Simulation summary

NaHgI3 (space group No. 15)
functional: r²SCAN+rVV10
mean atomic volume: 38.9 A^3/atom

NiHfF6 (space group R-3)
functional: r²SCAN+U
mean atomic volume: 14.2 A^3/atom

NaPtCu (space group P4/nmm)
functional: r²SCAN+rVV10
mean atomic volume: 17.7 A^3/atom

Lu7Y8VO16(O2)8 (space group No. 8)
functional: r²SCAN
mean atomic volume: 12.3 A^3/atom

Na2Mg(CO3)2 (space group No. 148)
functional: r²SCAN
mean atomic volume: 10.3 A^3/atom
experiment: volume 10.52 Å³/atom (diffraction)

Ga2Sn2O7 (space group No. 14)
functional: r²SCAN+rVV10
mean atomic volume: 13.4 A^3/atom

Sr2Sb2S5 (space group No. 29)
functional: r²SCAN+rVV10
mean atomic volume: 26.8 A^3/atom

ZnIn2SnN4 (space group Pmn21)
functional: r²SCAN
mean atomic volume: 14.5 A^3/atom

ZrPdGe (space group No. 62)
functional: r²SCAN
mean atomic volume: 17.1 A^3/atom

perovskite YGaO3 (space group Pnma)
functional: r²SCAN+rVV10
mean atomic volume: 10.9 A^3/atom

CeSn3 (space group Pm-3m)
functional: r²SCAN
mean atomic volume: 26.6 A^3/atom
experiment: volume 26.14 Å³/atom (diffraction)

CaHfN2 (space group No. 166)
functional: r²SCAN
mean atomic volume: 13.0 A^3/atom